PET-MAD-S 1.6 (machine-learned potential) gives ordered PdGe₀.₅Si₀.₅ (space group P2₁, No. 4) a volume per atom of 15.2 A^3/atom. GGA-PBEsol predicts that alpha-PbO2-type germanium dioxide (space group Pbcn, No. 60) has a volume per atom of 9.2 A^3/atom. In the lab, GeO2 (P42/mnm) shows a volume of 9.26 Å³/atom (diffraction). PET-MAD-S 1.6+D3(BJ) (machine-learned potential) predicts that HfNCl (space group Pmmn) has a volume per atom of 19.2 A^3/atom. PET-OMat-S (machine-learned potential) predicts that tungsten trioxide (WO₃) (space group P4/nmm, No. 129) has a volume per atom of 14.4 A^3/atom. Experiment gives it a volume of 13.83 Å³/atom (diffraction). GGA-PBE gives P₂Te₃ (space group Pnma, No. 62) a volume per atom of 28.3 A^3/atom. MACE-MPA-0+D3(BJ) (machine-learned potential) predicts that Hf3ZrO8 (space group I-42m) has a volume per atom of 11.2 A^3/atom. GGA-PBEsol predicts that Mg₃ZnHg₂O₆ (space group C2, No. 5) has a volume per atom of 13.5 A^3/atom. GGA-PBE predicts that ordered In₀.₂₅Ga₀.₇₅Sb (space group R3m, No. 160) has a volume per atom of 31.6 A^3/atom. PBE+D3(BJ) gives SnPtS₄ (space group P2/m, No. 10) a volume per atom of 20.0 A^3/atom. r2SCAN meta-GGA gives GaBAs₂ (space group P-4m2, No. 115) a volume per atom of 18.0 A^3/atom. PET-MAD-S 1.6 (machine-learned potential) gives CrB-type ScSi (space group Cmcm) a volume per atom of 18.0 A^3/atom. optB86b-vdW+U predicts that ordered ZnSi₀.₅Ge₀.₅P₂ (space group I-4, No. 82) has a volume per atom of 19.5 A^3/atom.